When HgBe2SeTe2 (Imm2, orthorhombic) is calculated with PET-MAD-S 1.6+D3(BJ) (machine-learned potential), the Hill shear modulus is 29.27 GPa, the Young's modulus (Voigt–Reuss–Hill average) is 74.75 GPa, the Hill-averaged Poisson ratio is 0.277, the speed of sound (longitudinal, polycrystalline) is 3.873 km s⁻¹, the transverse elastic wave velocity in the polycrystal is 2.151 km s⁻¹ and the Θ_D (elastic) is 246.6 K.
We ran LDA on InGaSe2 (indium gallium selenide) (R3m, rhombohedral) and found that its Hill shear modulus is 18.38 GPa, its Young's modulus (Voigt–Reuss–Hill average) is 46.72 GPa, its elastic stiffness c11 is 82.49 GPa, its elastic stiffness c12 is 25.65 GPa and its elastic stiffness c13 is 17.48 GPa.
When unstrained GaSb (phase not stated) is measured, the shear modulus is 34.2 GPa (isotropic average). When unstrained GaSb (sphalerite, F-43m) is measured, the Young's modulus is 76 GPa and the Poisson's ratio is 0.3. We ran PBE on gallium(III) antimonide (using the InSb cell parameters) and found that its Hill shear modulus is 19.92 GPa, its Young's modulus (Voigt–Reuss–Hill average) is 40.92 GPa, its elastic stiffness c11 is 36.84 GPa, its elastic stiffness c12 is 3.21 GPa, its elastic stiffness c44 is 22.31 GPa and its Hill-averaged Poisson ratio is 0.027.
When NbNiSi (F-43m) is calculated with PET-OMat-S (machine-learned potential), the Hill shear modulus is 57.88 GPa, the Young's modulus (Voigt–Reuss–Hill average) is 156.9 GPa, the elastic stiffness c11 is 257.1 GPa, the elastic stiffness c12 is 143.7 GPa, the elastic stiffness c44 is 58.65 GPa and the Hill-averaged Poisson ratio is 0.356.
Experimentally, BP (F-43m) has a shear modulus of 136 GPa and a Young's modulus of 324 GPa. We ran GFN1-xTB (tight binding) on wurtzite boron monophosphide and found that its Hill shear modulus is 137.0 GPa, its Young's modulus (Voigt–Reuss–Hill average) is 321.0 GPa, its elastic stiffness c11 is 360.8 GPa, its elastic stiffness c12 is 76.54 GPa, its elastic stiffness c13 is 43.20 GPa and its elastic stiffness c33 is 417.6 GPa.
We ran rigid-ion Morse (force field) on Mg2GeSiO6 (R3, rhombohedral) and found that its Hill shear modulus is 88.37 GPa, its Young's modulus (Voigt–Reuss–Hill average) is 230.2 GPa, its elastic stiffness c11 is 382.4 GPa, its elastic stiffness c12 is 158.6 GPa, its elastic stiffness c13 is 88.77 GPa and its elastic stiffness c33 is 327.3 GPa.
When hafnium zirconate (I-4m2, tetragonal) is calculated with PET-OMat-S (machine-learned potential), the Hill shear modulus is 51.26 GPa, the Young's modulus (Voigt–Reuss–Hill average) is 140.4 GPa, the elastic stiffness c11 is 337.8 GPa, the elastic stiffness c12 is 99.84 GPa, the elastic stiffness c13 is 132.3 GPa and the elastic stiffness c33 is 226.1 GPa.
As measured, LiCoO2 (R-3m) has a shear modulus of 80 GPa (pulse-echo ultrasound) and a Young's modulus of 198 GPa (pulse-echo ultrasound). When layered LiCoO2 (R-3m) is calculated with r²SCAN, the Hill shear modulus is 102.3 GPa, the Young's modulus (Voigt–Reuss–Hill average) is 254.2 GPa, the elastic stiffness c11 is 400.5 GPa, the elastic stiffness c12 is 109.2 GPa and the elastic stiffness c13 is 68.11 GPa.
When zinc blende cadmium monoxide is calculated with r²SCAN, the Hill shear modulus is 15.47 GPa, the Young's modulus (Voigt–Reuss–Hill average) is 44.29 GPa, the elastic stiffness c11 is 116.2 GPa, the elastic stiffness c12 is 104.1 GPa, the elastic stiffness c44 is 28.45 GPa and the Hill-averaged Poisson ratio is 0.432.
We ran LDA on geikielite (magnesium titanium trioxide) and found that its Hill shear modulus is 94.98 GPa, its Young's modulus (Voigt–Reuss–Hill average) is 243.8 GPa, its elastic stiffness c11 is 351.4 GPa, its elastic stiffness c12 is 156.4 GPa and its elastic stiffness c13 is 102.1 GPa.
We ran PET-OMat-S (machine-learned potential) on CrFe3O6 (chromium iron oxide) (R3, rhombohedral) and found that its Hill shear modulus is 88.85 GPa, its Young's modulus (Voigt–Reuss–Hill average) is 230.6 GPa, its elastic stiffness c11 is 320.7 GPa, its elastic stiffness c12 is 146.0 GPa, its elastic stiffness c13 is 125.1 GPa and its elastic stiffness c33 is 281.2 GPa.
When zinc blende SiGe (F-43m, cubic) is calculated with GFN1-xTB (tight binding), the Hill shear modulus is 38.81 GPa, the Young's modulus (Voigt–Reuss–Hill average) is 99.55 GPa and the total energy with respect to the Pmna structure is 18.47 meV per atom.
We ran PBE+D3(BJ) on Zn2NBr (P3m1, trigonal) and found that its Hill shear modulus is 16.27 GPa, its Young's modulus (Voigt–Reuss–Hill average) is 43.90 GPa, its elastic stiffness c11 is 133.4 GPa, its elastic stiffness c12 is 55.75 GPa, its elastic stiffness c13 is 13.21 GPa and its elastic stiffness c33 is 58.53 GPa.
When Zr6CuZn intermetallic (Pm-3, cubic) is calculated with SevenNet-0 (machine-learned potential), the Hill shear modulus is 17.02 GPa, the Young's modulus (Voigt–Reuss–Hill average) is 48.12 GPa, the elastic stiffness c11 is 128.4 GPa, the elastic stiffness c12 is 75.48 GPa and the elastic stiffness c44 is 12.57 GPa.
We ran MACE-MPA-0 (machine-learned potential) on Ru4CuAl5 intermetallic (P-6m2, hexagonal) and found that its Hill shear modulus is 73.84 GPa, its Young's modulus (Voigt–Reuss–Hill average) is 191.4 GPa, its elastic stiffness c11 is 237.7 GPa, its elastic stiffness c12 is 84.07 GPa, its elastic stiffness c13 is 129.8 GPa and its elastic stiffness c33 is 255.2 GPa.
We ran PET-MAD-S 1.6 (machine-learned potential) on YInGa2N4 (yttrium indium gallium nitride) (P2/m, monoclinic) and found that its Hill shear modulus is 82.46 GPa and its Young's modulus (Voigt–Reuss–Hill average) is 216.9 GPa.
Experiment gives Ag (Fm-3m) a shear modulus of 30 GPa (polycrystal, annealed, commercial purity), a Young's modulus of 76 GPa (fcc, annealed), a C11 of 124 GPa (single crystal, 300 K), a C12 of 92 GPa (fcc) and a C44 of 46.1 GPa (fcc, 298 K). When Ag (Fm-3m) is calculated with PET-OMAD-S (machine-learned potential), the Hill shear modulus is 40.62 GPa, the Young's modulus (Voigt–Reuss–Hill average) is 108.8 GPa, the elastic stiffness c11 is 148.2 GPa, the elastic stiffness c12 is 94.59 GPa and the elastic stiffness c44 is 53.70 GPa.
We ran PET-MAD-S 1.6 (machine-learned potential) on ZrHfN2 (P4/mmm) (on the lattice of ZrTiN2) and found that its Hill shear modulus is 149.7 GPa, its Young's modulus (Voigt–Reuss–Hill average) is 386.7 GPa, its elastic stiffness c11 is 493.5 GPa, its elastic stiffness c12 is 317.9 GPa, its elastic stiffness c13 is 109.0 GPa and its elastic stiffness c33 is 724.7 GPa.
We ran MACE-MPA-0 (machine-learned potential) on Pb2SnNbO6 (lead tin niobium oxide) (P4/mmm, tetragonal) and found that its Hill shear modulus is 56.50 GPa, its Young's modulus (Voigt–Reuss–Hill average) is 148.5 GPa, its elastic stiffness c11 is 205.8 GPa, its elastic stiffness c12 is 110.6 GPa, its elastic stiffness c13 is 81.36 GPa and its elastic stiffness c33 is 237.7 GPa.
In the lab, ZnSe (F-43m) shows a shear modulus of 29.1 GPa and a Young's modulus of 69 GPa. When wurtzite zinc monoselenide (P63mc, hexagonal) is calculated with PET-OMAD-S (machine-learned potential), the Hill shear modulus is 29.04 GPa, the Young's modulus (Voigt–Reuss–Hill average) is 75.70 GPa, the elastic stiffness c11 is 106.1 GPa, the elastic stiffness c12 is 49.11 GPa, the elastic stiffness c13 is 36.73 GPa and the elastic stiffness c33 is 120.3 GPa.
We ran PET-MAD-S 1.6 (machine-learned potential) on silver antimony disulfide (R-3, rhombohedral) and found that its Hill shear modulus is 12.36 GPa, its Young's modulus (Voigt–Reuss–Hill average) is 32.40 GPa, its elastic stiffness c11 is 56.12 GPa, its elastic stiffness c12 is 25.65 GPa, its elastic stiffness c13 is 22.12 GPa and its elastic stiffness c33 is 26.88 GPa.
We ran GFN1-xTB (tight binding) on PdNi3Si4 (palladium nickel silicide) (Pm, monoclinic) (remark: doubtful: it relaxed to a cell whose proportions differ from the given one's by over 8%) and found that its Hill shear modulus is 26.99 GPa and its Young's modulus (Voigt–Reuss–Hill average) is 74.33 GPa.
We ran EAM (force field) on L10 iron platinum (P4/mmm, tetragonal) and found that its Hill shear modulus is 58.26 GPa, its Young's modulus (Voigt–Reuss–Hill average) is 160.2 GPa, its elastic stiffness c11 is 318.3 GPa, its elastic stiffness c12 is 140.6 GPa, its elastic stiffness c13 is 193.8 GPa and its elastic stiffness c33 is 237.7 GPa.
When HfPd5 intermetallic (F-43m, cubic) is calculated with PET-OMat-S (machine-learned potential), the Hill shear modulus is 57.01 GPa, the Young's modulus (Voigt–Reuss–Hill average) is 153.3 GPa, the elastic stiffness c11 is 229.7 GPa, the elastic stiffness c12 is 131.0 GPa and the elastic stiffness c44 is 62.78 GPa.
When In5P3Sb2 (I-4m2, tetragonal) is calculated with r²SCAN, the Hill shear modulus is 28.02 GPa, the Young's modulus (Voigt–Reuss–Hill average) is 72.08 GPa, the elastic stiffness c11 is 100.7 GPa, the elastic stiffness c12 is 24.66 GPa and the elastic stiffness c13 is 43.45 GPa.
When InSbCl3I3 (P3, trigonal) is calculated with PBE+D3(BJ), the Hill shear modulus is 5.95 GPa, the Young's modulus (Voigt–Reuss–Hill average) is 15.20 GPa, the elastic stiffness c11 is 30.57 GPa, the elastic stiffness c12 is 10.13 GPa and the elastic stiffness c13 is 3.52 GPa.
When InYAl2N4 (indium yttrium aluminum nitride) (Pm, monoclinic) is calculated with PET-OMat-S (machine-learned potential), the Hill shear modulus is 64.51 GPa, the Young's modulus (Voigt–Reuss–Hill average) is 167.4 GPa, the Hill-averaged Poisson ratio is 0.298, the speed of sound (longitudinal, polycrystalline) is 6.799 km s⁻¹, the transverse elastic wave velocity in the polycrystal is 3.649 km s⁻¹ and the Θ_D (elastic) is 510.2 K.
When KPtIn (F-43m) is calculated with SevenNet-0 (machine-learned potential), the Hill shear modulus is 18.97 GPa, the Young's modulus (Voigt–Reuss–Hill average) is 49.16 GPa, the elastic stiffness c11 is 77.84 GPa, the elastic stiffness c12 is 21.31 GPa, the elastic stiffness c44 is 14.45 GPa and the Hill-averaged Poisson ratio is 0.296.
When B1 indium mononitride is calculated with CHGNet 0.3.0 (machine-learned potential), the Hill shear modulus is 34.48 GPa, the Young's modulus (Voigt–Reuss–Hill average) is 92.68 GPa, the elastic stiffness c11 is 133.4 GPa, the elastic stiffness c12 is 81.92 GPa, the elastic stiffness c44 is 41.95 GPa and the Hill-averaged Poisson ratio is 0.344.
We ran GFN1-xTB (tight binding) on B2NP (P-6m2, hexagonal) (remark: doubtful: it relaxed to a cell whose proportions differ from the given one's by over 8%) and found that its Hill shear modulus is 18.17 GPa, its Young's modulus (Voigt–Reuss–Hill average) is 51.60 GPa, its elastic stiffness c11 is 402.7 GPa, its elastic stiffness c12 is 392.1 GPa, its elastic stiffness c13 is 12.02 GPa and its elastic stiffness c33 is 30.90 GPa.
We ran PBEsol on GeSi2 (I-4m2, tetragonal) and found that its Hill shear modulus is 58.96 GPa, its Young's modulus (Voigt–Reuss–Hill average) is 143.8 GPa, its elastic stiffness c11 is 172.0 GPa, its elastic stiffness c12 is 28.90 GPa and its elastic stiffness c13 is 55.94 GPa.
In the lab, unstrained AlN (P63mc) shows a shear modulus of 128 GPa (isotropic average). In the lab, unstrained AlN (hexagonal, P63mc) shows a Young's modulus of 310 GPa. In the lab, unstrained AlN (wurtzite, P63mc) shows a C11 of 410 GPa (300 K), a C12 of 140 GPa (300 K) and a C13 of 100 GPa (300 K). When aluminium nitride (using the GaN cell parameters) is calculated with PBE, the Hill shear modulus is 113.7 GPa, the Young's modulus (Voigt–Reuss–Hill average) is 262.7 GPa, the elastic stiffness c11 is 298.0 GPa, the elastic stiffness c12 is 61.97 GPa and the elastic stiffness c13 is 34.69 GPa.